Simulation summary

According to DFT (PBE), PbZrSr<sub>2</sub>O<sub>6</sub> (P4/mmm, tetragonal) has a volumetric mass density of 6.285 g/cm3, an average nearest-neighbor distance ⟨d<sub>NN</sub>⟩ of 2.268 Å, a length of lattice vector a of 4.230 Å, a c lattice constant of 8.413 Å and an average distance from the Pb site to its 6 nearest neighbors of 2.126 Å.

According to DFT (r2SCAN), PbHg4SeTe4 (R3m) has a volumetric mass density of 7.276 g/cm3, an average nearest-neighbor distance ⟨d<sub>NN</sub>⟩ of 2.827 Å, a length of lattice vector a of 4.604 Å, a c lattice constant of 59.64 Å and an average distance from the Hg site to its 4 nearest neighbors of 2.816 Å.

At the rev-vdW-DF2 level, W<sub>2</sub>Se<sub>3</sub>Te (P3m1, trigonal) shows a volumetric mass density of 9.323 g/cm3, an average nearest-neighbor distance ⟨d<sub>NN</sub>⟩ of 2.581 Å, a length of lattice vector a of 3.359 Å, a c lattice constant of 13.35 Å and an average distance from the W site to its 6 nearest neighbors of 2.596 Å.

At the DFT (PBEsol) level, NiCo<sub>3</sub>Si<sub>4</sub> (R3, rhombohedral) shows a volumetric mass density of 6.769 g/cm3, an average nearest-neighbor distance ⟨d<sub>NN</sub>⟩ of 2.306 Å, a length of lattice vector a of 6.216 Å, a c lattice constant of 7.650 Å and an average distance from the Ni site to its 13 nearest neighbors of 2.520 Å.

At the DFT (PBEsol) level, Au5CuSn2 (Pmm2) shows a volumetric mass density of 14.79 g/cm3, an average nearest-neighbor distance ⟨d<sub>NN</sub>⟩ of 2.776 Å, a length of lattice vector a of 4.480 Å, a unit-cell edge length b of 6.001 Å, a c lattice constant of 5.368 Å and an average distance from the Au site to its 12 nearest neighbors of 2.952 Å.

At the DFT (r2SCAN) level, cryolite-type sodium hexafluoroyttrate shows a volumetric mass density of 3.248 g/cm3, an average nearest-neighbor distance ⟨d<sub>NN</sub>⟩ of 2.185 Å, a length of lattice vector a of 5.710 Å, a unit-cell edge length b of 5.863 Å, a c lattice constant of 9.899 Å and a cell angle beta (conventional cell) of 123.0 °.

According to DFT (PBEsol), CoMn<sub>6</sub>Mo (P-6m2, hexagonal) has a volumetric mass density of 9.184 g/cm3, an average nearest-neighbor distance ⟨d<sub>NN</sub>⟩ of 2.430 Å, a length of lattice vector a of 5.013 Å, a c lattice constant of 4.025 Å and an average distance from the Mn site to its 12 nearest neighbors of 2.490 Å.

According to DFT (PBE), Al<sub>2</sub>Ga<sub>2</sub>Sb<sub>3</sub>As (C2, monoclinic) has a volumetric mass density of 4.634 g/cm3, an average nearest-neighbor distance ⟨d<sub>NN</sub>⟩ of 2.579 Å, a length of lattice vector a of 8.634 Å, a unit-cell edge length b of 12.17 Å, a c lattice constant of 8.641 Å and a cell angle beta (conventional cell) of 90.00 °.

According to DFT (PBE), AlTaO4 (Pbcn) has a volumetric mass density of 7.313 g/cm3, an average nearest-neighbor distance ⟨d<sub>NN</sub>⟩ of 1.905 Å, a length of lattice vector a of 4.511 Å, a unit-cell edge length b of 11.39 Å, a c lattice constant of 4.805 Å and a minimum nearest-neighbour distance for Al of 1.894 Å. Measurements on it find a density of 7.47 g/cm³ (alumotantite) and a = 4.473, b = 11.308, c = 4.775 Å (diffraction, on the paper's own axes).

At the DFT (PBE) level, Al<sub>2</sub>GaP<sub>3</sub> (Cmc2<sub>1</sub>, orthorhombic) (Cmc21-ordered, unlike-pair fraction 33%) shows a volumetric mass density of 2.871 g/cm3, an average nearest-neighbor distance ⟨d<sub>NN</sub>⟩ of 2.381 Å, a length of lattice vector a of 3.888 Å, a unit-cell edge length b of 20.18 Å and a c lattice constant of 6.387 Å.

According to DFT (r2SCAN), gamma′-AlPt<sub>3</sub> (ε<sub>biax</sub> = +1.6% in the (001) plane) has a volumetric mass density of 17.02 g/cm3, an average nearest-neighbor distance ⟨d<sub>NN</sub>⟩ of 2.749 Å, a shortest Al nearest-neighbour distance of 2.749 Å, a longest Al–neighbour distance in the first coordination sphere of 2.795 Å and an ε<sub>⊥</sub> (normal to the (001) plane) of -1.763 %. Experimentally, unstrained AlPt3 (phase not stated) has a density of 17.453 g/cm³ (X-ray).

At the DFT (PBE) level, Ti<sub>4</sub>Si<sub>3</sub>Ge (C2/m, monoclinic) shows a volumetric mass density of 4.810 g/cm3, an average nearest-neighbor distance ⟨d<sub>NN</sub>⟩ of 2.614 Å, a length of lattice vector a of 8.667 Å, a unit-cell edge length b of 7.582 Å, a c lattice constant of 7.321 Å and a cell angle beta (conventional cell) of 90.45 °.

At the DFT (r2SCAN) level, PbMg5S3Se3 (Cm) shows a volumetric mass density of 3.511 g/cm3, an average nearest-neighbor distance ⟨d<sub>NN</sub>⟩ of 2.503 Å, a length of lattice vector a of 15.10 Å, a unit-cell edge length b of 4.184 Å, a c lattice constant of 10.10 Å and a cell angle beta (conventional cell) of 101.0 °.

According to DFT (PBEsol), B2 PdMn (Pm-3m, cubic) (+2% [001] uniaxial strain) has a volumetric mass density of 9.530 g/cm3, an average nearest-neighbor distance ⟨d<sub>NN</sub>⟩ of 2.634 Å, a shortest Pd nearest-neighbour distance of 2.634 Å, a longest Pd–neighbour distance in the first coordination sphere of 2.634 Å and an average transverse strain of -1.437 %.

At the DFT (PBEsol) level, β-GaNi (ε<sub>biax</sub> = -2% in the (110) plane) shows a volumetric mass density of 9.190 g/cm3, an average nearest-neighbor distance ⟨d<sub>NN</sub>⟩ of 2.438 Å, a shortest Ni nearest-neighbour distance of 2.438 Å, a longest Ni–neighbour distance in the first coordination sphere of 2.503 Å and an ε<sub>⊥</sub> (normal to the (110) plane) of 1.873 %.

According to PBE+D3(BJ), MoNbSe<sub>3</sub>S (P3m1, trigonal) has a volumetric mass density of 6.407 g/cm3, an average nearest-neighbor distance ⟨d<sub>NN</sub>⟩ of 2.520 Å, a length of lattice vector a of 3.314 Å, a c lattice constant of 12.48 Å and an average distance from the Nb site to its 6 nearest neighbors of 2.575 Å.